At the HSE level, CaLaMgTaO6 (space group Pc) shows a calculated least direct gap of 5.91 eV and a calculated band gap with spin-orbit coupling of 5.84 eV.

According to HSE, Ca2PF (space group R-3m) has a calculated least direct gap of 1.96 eV.

According to HSE, YBi(BO3)2 (space group R-3) has a calculated least direct gap of 5.27 eV and a calculated band gap with spin-orbit coupling of 4.32 eV.

According to HSE, the magnesium zinc oxide Mg2ZnO3 (space group P-3m1) has a calculated least direct gap of 5.08 eV.

According to HSE, chalcopyrite MgSnAs2 (space group I-42d) has a calculated least direct gap of 1.24 eV and a calculated band gap with spin-orbit coupling of 1.16 eV.

At the HSE level, LiNbO3-type LiUO3 shows a calculated least direct gap of 3.72 eV.

At the HSE level, Al2S3 (dialuminum trisulfide) (space group Imm2) shows a calculated least direct gap of 2.95 eV. In the lab, Al2S3 (P61) shows a band gap of 4.1 eV.

According to r²SCAN+U, the strontium manganese oxide SrMn4O8 (space group C2/m) has a calculated least direct gap of 1.56 eV and a calculated band gap with spin-orbit coupling of 1.22 eV.

At the HSE level, MgCdZn2Se4 (space group I-42m) shows a calculated least direct gap of 2.38 eV.

According to HSE, AgAlS2 (space group P3m1) has a calculated least direct gap of 2.94 eV. Experiment gives AgAlS2 (I-42d) a band gap of 3.13 eV (single crystal, room-temperature gap).

According to r²SCANh, the silver mercury gallium selenide AgHg2GaSe4 (space group I-42m) has a calculated least direct gap of 0.56 eV, a density of 6.88 g/cm³ and an energy above competing phases of 2 meV/atom.

At the r²SCAN level, rocksalt baria shows a calculated least direct gap of 2.38 eV. Measurements on it find a smallest direct gap of 3.98 eV (NaCl type, single crystal, 2 K, direct gap at X point).

At the HSE level, K2TeS4 (space group P1) shows a calculated least direct gap of 2.33 eV.

According to HSE, GaAsO4·H2O (space group P-1) has a calculated least direct gap of 4.90 eV.

At the HSE level, the gallium zirconium niobium oxide GaZrNbO6 (space group P4_2nm) shows a calculated least direct gap of 3.77 eV.

At the HSE level, the potassium niobium sulfide KNbS2 (space group P6_3/mmc) shows a calculated least direct gap of 1.60 eV and a calculated band gap with spin-orbit coupling of 1.28 eV.

At the HSE level, Ba4OF6 (space group P-42m) shows a calculated least direct gap of 3.82 eV.

At the HSE level, baddeleyite-type scandium oxide fluoride shows a calculated least direct gap of 6.53 eV.

According to HSE, chalcopyrite zinc silicon diarsenide has a calculated least direct gap of 1.74 eV and a calculated band gap with spin-orbit coupling of 1.67 eV. Experimentally, ZnSiAs2 (I-42d) has a smallest direct gap of 2.13 eV (300 K, A transition, electroreflectance) and a band gap of 1.7 eV.

At the HSE level, MoSi2-type OsAl2 shows a calculated least direct gap of 2.09 eV and a calculated band gap with spin-orbit coupling of 1.05 eV.

According to r²SCAN+U, the potassium sodium iron oxide K3NaFe2O8 (space group P-3m1) has a calculated least direct gap of 2.09 eV.

At the HSE level, K4BaSb2 (space group R-3m) shows a calculated least direct gap of 1.38 eV.

At the HSE level, the yttrium scandium oxide Y3ScO6 (space group Ia-3) shows a calculated least direct gap of 5.37 eV and a calculated band gap with spin-orbit coupling of 5.36 eV.

According to HSE, LiTcO4 (space group P21/c) has a calculated least direct gap of 4.63 eV.